DFT results

[r2SCAN meta-GGA] C1 Ni1 Si2 Ta3 in Fd-3m, non-spin-polarized: average volume per atom = 13 A^3/atom
[DFT (PBE)] potassium cuprate(III) in Cmcm: average volume per atom = 20 A^3/atom [experiment: volume = 17.33 Å³/atom (diffraction)]
[DD-r2SCANH with spin-orbit coupling] CaSnO3 in R-3: calculated band gap Eg = 6.2 eV [experiment: band gap = 4.4 eV (powder, optical absorption)]
[r2SCAN meta-GGA] Al2 Cu1 N4 P1 in Pnma: density ρ = 4.17 g/cm³, decomposition energy (negative if stable) = 34 meV/atom, E_coh = 5.17 eV atom⁻¹
[DFT (PBE)] Au1 In1 Mg1 in P-62m: average volume per atom = 21 A^3/atom
[a learned potential, which relaxed it where DFT didn't] Fe1 Se2 Tl2 in Ibam: volume of the structure optimised with an ML potential alone = 26.57 A^3/atom, formation energy (MLIP relaxation, no DFT) = -0.322 eV atom⁻¹, distance to the convex hull for the structure optimised solely with a machine-learnt potential = 28 meV/atom
[r2SCAN meta-GGA] Lu1 Mg2 in I4/mmm: formation enthalpy = 0.0 eV atom⁻¹
[HSE06 hybrid DFT] ferruccite (sodium tetrafluoroborate) in Cmcm: calculated minimum direct energy gap = 10.47 eV, density ρ = 2.47 g/cm³, decomposition energy (negative if stable) = -192 meV/atom [experiment: density = 2.47 g/cm³ (293.15 K)]
[DFT (PBE)] Ca3 Na2 O9 Ta2 in R32: formation enthalpy = -2.7 eV atom⁻¹
[r2SCAN+rVV10] As1 Rb2 Te3 in P-1: density ρ = 4.38 g/cm³, E_coh = 2.69 eV atom⁻¹
[HSE06 hybrid DFT] ordered BaZr0.75Ti0.25O3 in Im-3m: calculated band gap Eg = 4.2 eV
[r2SCAN meta-GGA] Ge1 Li1 Ru1 in P4/nmm: average volume per atom = 17 A^3/atom